- monoclinic TlCs₃Br₆ (P2₁/c): r²SCAN+rVV10 ⟨q_Bader⟩(Cs) 0.85 e, ⟨q_Bader⟩(Tl) 1.18 e, ⟨q_Bader⟩(Br) -0.62 e
- AgPbH2Cl8 (P-1): r²SCAN+rVV10 shifted to the HSE06 gap computed absorption threshold measured from the band-gap energy 0.03 eV, direct absorption onset at α = 10 μm⁻¹ 1.72 eV, 589 nm absorption coefficient due to k-conserving transitions 0.15 per μm, ideal solar cell efficiency η (thickness L = 0.5 μm, direct absorption) 19.6 %
- triclinic GaZn₃Ag₃ (P1̄): DFT (r2SCAN) 4d-projected electron count per Ag site in the occupied bands 9.9, centroid of the occupied Ag 4d PDOS (EF = 0) -5.10 eV, 3d-projected electron count per Zn site in the occupied bands 10, centroid of the occupied Zn 3d PDOS (EF = 0) -7.88 eV, 4s-projected electron count per Ga site in the occupied bands 1.4, centroid of the occupied Ga 4s PDOS (EF = 0) -6.76 eV
- monoclinic CuCeNaCl₆ (C2/c): r²SCAN+rVV10 centroid of the occupied Cl 3p PDOS (EF = 0) -3.17 eV
- Tm3InS6 (Pnnm): DFT (r2SCAN) density-of-states mass of conduction electrons 0.67 m0, effective conduction band density of states (300 K) 1.4e+19 cm^-3, CB1–CB2 separation 0.00 eV, hole effective mass 1.1 m0, hole DOS mass mdh 1.1 m0, effective valence band density of states (300 K) 2.7e+19 cm^-3
- triclinic LiBrCl₄ (P1̄): r²SCAN+rVV10 hole DOS mass mdh 10 m0, effective valence band density of states (300 K) 8.4e+20 cm^-3, VB1–VB2 splitting 0.01 eV
- rhombohedral Y₈P₃SeS₄ (R3̄m): DFT (r2SCAN) position of the reflectivity dip 560 nm, reflectivity at the dip wavelength 5 %
- tetragonal Zr₉S₂ (I4₁/amd): DFT (r2SCAN) ⟨q_Bader⟩(Zr) 0.39 e, ⟨q_Bader⟩(S) -1.77 e
- Y6Pt2Al (Immm): DFT (r2SCAN) real part of the relative permittivity at 633 nm -4.0, ε2 at 633 nm 16
- tetragonal Sn₂Pd₄Ca (I4/mcm): DFT (r2SCAN) volume per atom 20 A^3/atom
- monoclinic MnTeSe₄ (C2/m): r²SCAN+rVV10 N(EF) including spin-orbit coupling 0.24 per eV per atom
- rhombohedral Ir₃LuRa₄O₁₂ (R3̄m): DFT (r2SCAN) mean atoms-in-molecules (AIM) basin volume for Ra 25.3 Å³, mean atoms-in-molecules (AIM) basin volume for Lu 11.4 Å³, mean atoms-in-molecules (AIM) basin volume for Ir 11.5 Å³, mean atoms-in-molecules (AIM) basin volume for O 12.7 Å³
- orthorhombic Pd₈Ti₂P (Immm): DFT (r2SCAN) Drude plasma energy ħΩ_p 2.81 eV, √⟨v_F²⟩ 3.91 ×10⁵ m/s, figure of merit ρ0λ 26.3 ×10⁻¹⁶ Ω m², lowest plasma frequency ωp 1.66 eV, ωp,max 3.56 eV, best-axis ρλ 16.0 ×10⁻¹⁶ Ω m²
- orthorhombic Al₂Mg₅Sb₆ (Pbam): r²SCAN+rVV10 Drude plasma energy ħΩ_p 0.94 eV, √⟨v_F²⟩ 3.35 ×10⁵ m/s, figure of merit ρ0λ 198 ×10⁻¹⁶ Ω m², lowest plasma frequency ωp 0.74 eV, ωp,max 1.19 eV, best-axis ρλ 128 ×10⁻¹⁶ Ω m²
- monoclinic C₁₀H₁₂N₂ (P2₁/c): r²SCAN+rVV10 Vzz at the N nucleus -4.84 ×10²¹ V/m², asymmetry parameter η of the N EFG tensor 0.21, N quadrupolar coupling constant CQ (absolute value) 2.39 MHz, highest ν_NQR(N) 1.92 MHz
- tetragonal CoCa₂ (I4/mmm): DFT (r2SCAN) imaginary part of the interband dielectric function at 3 eV 5.8, imaginary part of the interband dielectric function at 5 eV 3.1
- monoclinic LaK₃P₂S₈ (P2₁/c): r²SCAN+rVV10 3p-projected electron count per S site in the occupied bands 4.7, centroid of the occupied S 3p PDOS (E_VBM = 0) -2.04 eV
- Mg2MnF6 (P42/mnm): r²SCAN+U electron effective mass m* 0.54 m0
- beta-potassium ditelluride: r²SCAN+rVV10 volume per atom 41 A^3/atom; vs observed: volume = 42.70 Å³/atom (diffraction)
- rhombohedral NpPa₆N₁₂ (R3̄): r²SCAN shifted to the HSE06 gap direct absorption onset at α = 1 μm⁻¹ 2.91 eV, computed absorption threshold measured from the band-gap energy 0.10 eV, direct absorption onset at α = 10 μm⁻¹ 3.25 eV, 589 nm absorption coefficient due to k-conserving transitions 0.00 per μm, ideal solar cell efficiency η (thickness L = 0.5 μm, direct absorption) 4.6 %
- Pt5P2 (C2/c): DFT (r2SCAN) Fermi-level DOS projected onto Pt 5d orbitals (per eV per Pt atom) 0.33, Fermi-level DOS projected onto P 3p orbitals (per eV per P atom) 0.28
- cubic WMnRa₂O₆ (Fm3̄m): r²SCAN+U electron effective mass m* 1.50 m0
- monoclinic PdCeCsCl₆ (C2): r²SCAN+U density-of-states mass of conduction electrons 11 m0, effective conduction band density of states (300 K) 9e+20 cm^-3, energy separation to the next conduction band of the same spin 0.00 eV, hole DOS mass mdh 24 m0, effective valence band density of states (300 K) 3e+21 cm^-3, energy separation to the next valence band of the same spin 0.96 eV
- monoclinic Sn₂Au₂PtSb₂ (C2/m): DFT (r2SCAN) hyperbolic bandwidth 0.00 eV, ⟨ε2^inter⟩ (800–2500 nm) 46
- trigonal dichromium carbide (Cr₂C) (P3̄m1): DFT (r2SCAN) formation energy per atom 0.1 eV per atom
- orthorhombic NpNi₃Rb₂S₆ (Fmmm): DFT (r2SCAN) 4p-projected electron count per Rb site in the occupied bands 6.0, centroid of the occupied Rb 4p PDOS (E_VBM = 0) -11.10 eV, 3d-projected electron count per Ni site in the occupied bands 8.7, centroid of the occupied Ni 3d PDOS (E_VBM = 0) -1.67 eV, 6d-projected electron count per Np site in the occupied bands 2.4, 5f-projected electron count per Np site in the occupied bands 3.9
- triclinic C₇H₈CuIN₂O (P1̄): r²SCAN+rVV10 total magnetic moment per atom 0.0 μB per atom
- monoclinic PdBaCl₆ (C2/c): r²SCAN+rVV10 volume per atom 27 A^3/atom
- monoclinic MoTaCa₂O₆ (P2₁/c): r²SCAN+U C46 -6.7 GPa
- rhombohedral Tc₃CrLi₂O₈ (R3m): r²SCAN+U convex hull distance ΔE_hull 0.0 meV atom⁻¹, theoretical density 5.63 g/cm³
- cubic TaMn₂Si (Fm3̄m): DFT (r2SCAN) N(EF) 0.67 per eV per atom
- tetragonal OsRb₂OCl₅ (I4mm): hybrid DFT (HSE06) computed direct band gap 1.68 eV